Task: estimate the r²SCAN result for BaIrO3 (R-3m).
Answer: net magnetization 0.00 Bohr magnetons per atom
As measured, BaIrO3 (9-layer polytype, C2/m) has a saturation moment per atom of 0.006 μB (5 K, magnetisation).